| Compound | Space group | System | measured | Method | Remark | Result |
|---|---|---|---|---|---|---|
| Cd$_5$SSe$_3$Te | Imm2 | - | - | PET-OMat-S (machine-learned potential) | - | formation energy from the elements -0.58 eV atom⁻¹ |
| Al$_2$YLaO$_6$ | R32 | -2.4% biaxial strain in the (0001) plane, other dimensions held | - | PBE | - | mean NN distance 1.969 angstrom; smallest first-neighbour distance of aluminum 1.873 angstrom; maximum distance from Al to its first-shell neighbors 1.893 angstrom |
| Ni$_2$CoRuSi$_8$ | P2/m | +1.2% biaxial strain in the (001) plane | - | PET-OMat-S (machine-learned potential) | - | cell volume per atom 13.8 Å³/atom |
| Pt$_2$ThGe$_2$ | P4/nmm | +2% biaxial strain in the (001) plane, other dimensions held | - | PBEsol | - | density of states within about 0.2 eV of the Fermi energy 0.424 states/eV per atom; strain energy E$_s$ 14.93 meV/atom; average in-plane normal stress (+ tensile, − compressive) 6.134 GPa |
| AlGa$_3$Sb$_4$ | P3m1 | - | - | PBE | doubtful | G$_H$ 24.59 GPa; VRH-averaged elastic modulus E 62.44 GPa; elastic constant C$_{11}$ 80.24 GPa; elastic constant C$_{12}$ 35.76 GPa; elastic constant C$_{13}$ 18.75 GPa; elastic constant C$_{33}$ 99.19 GPa |
| monoclinic cobalt diarsenide | - | +1.5% shear strain between [010] and [001] | - | PBEsol | - | mean NN distance 2.309 angstrom; smallest first-neighbour distance of arsenic 2.281 angstrom; maximum distance from As to its first-shell neighbors 2.488 angstrom |
| Zn3Sc2O6 | R3m | - | - | SevenNet-l3i5 (machine-learned potential) | - | G$_H$ 50.37 GPa; VRH-averaged elastic modulus E 135.1 GPa; elastic constant C$_{11}$ 223.1 GPa; elastic constant C$_{12}$ 132.5 GPa; elastic constant C$_{13}$ 82.63 GPa; elastic constant C$_{33}$ 233.7 GPa |
| wurtzite AlN | P63mc | - | band gap 6.2 eV (wurtzite, 298 K) | LDA | - | calculated minimum direct energy gap 4.219 eV |
| ZnPtLa$_2$Ge$_2$ | P$\bar{6}$m2 | - | - | PET-OMAD-S (machine-learned potential) | - | lowest optical-branch frequency at the BZ center (negative for an imaginary mode) 44.45 1/cm |
| Sn$_3$Ca$_2$BaO$_9$ | P4/mmm | - | - | MACE-MPA-0 (machine-learned potential) | - | cell volume per atom 13.8 Å³/atom |
| Mo6O | P-31m | - | - | CHGNet 0.3.0 (machine-learned potential) | - | elastic constant C$_{11}$ 143.6 GPa; elastic constant C$_{12}$ 128.7 GPa; elastic constant C$_{13}$ 60.45 GPa; elastic constant C$_{33}$ 89.34 GPa; elastic constant C$_{44}$ -39.57 GPa |
| AlZnLiF$_6$ | P312 | - | - | PBEsol | - | cell volume per atom 10.1 Å³/atom |
| B$_2$NP | P$\bar{6}$m2 | - | - | optB88-vdW | - | cell volume per atom 12.4 Å³/atom |
| IrWO5 | Amm2 | - | - | rSCAN | - | density of states within about 0.2 eV of the Fermi energy 0.237 states/eV per atom |
| NiCoRu | I4mm | - | - | LAK | doubtful | net magnetic moment μ 1.36 μB/atom |
| hexagonal-diamond Ge | P63/mmc | started as lonsdaleite | Ge (Fd-3m): volume 22.63 Å³/atom (298 K, diffraction) | LDA | - | cell volume per atom 21.8 Å³/atom |